Computed values

TiCl4 (space group P2/c), on the lattice of HfCl4 / LDA / theoretical smallest direct gap: 2.364 eV
TiBr4 (space group C2/c), -2.4% biaxial strain in the (001) plane / rSCAN / theoretical smallest direct gap: 1.965 eV
ordered W0.5Mo0.5S0.5Se1.5 (space group P3m1), -2% equibiaxial strain in (0001) / PBE0@PBE / theoretical smallest direct gap: 2.868 eV
Zn6SeTe5 (space group P3m1) / r²SCAN / theoretical smallest direct gap: 1.224 eV
MgPbSSe (space group R3m) / GW (G0W0 from PBE) / theoretical smallest direct gap: 1.702 eV
AgMgHBr2 (space group Pmmm) / PW91 / theoretical smallest direct gap: 2.351 eV
alpha-cristobalite SiO2 / PBE / theoretical smallest direct gap: 5.449 eV; vs experiment: SiO2 (P42/mnm): optical gap 8.75 eV (single crystal, 290 K, optical absorption threshold)
SrSc2TiO6 (space group P4/mmm), fixed SrAl2TiO6 cell / HSE06 / theoretical smallest direct gap: 1.029 eV
PtAs2 (space group C2/c), fixed NiAs2 cell / HSE06 / theoretical smallest direct gap: 1.133 eV
beta-BiI (space group C2/m), +2% uniaxial strain along [100] / HSE06@PBE / theoretical smallest direct gap: 1.012 eV; vs experiment: BiI (C2/m): band gap 0.12 eV (at 316 K, by angle-resolved photoemission, on a single crystal)
Ge3Si11 (space group R3m), -0.5% uniaxial strain along [0001] / PBE0 / theoretical smallest direct gap: 2.409 eV
MgSn3O4 (space group P4mm) / r2SCAN+rVV10 / theoretical smallest direct gap: 1.956 eV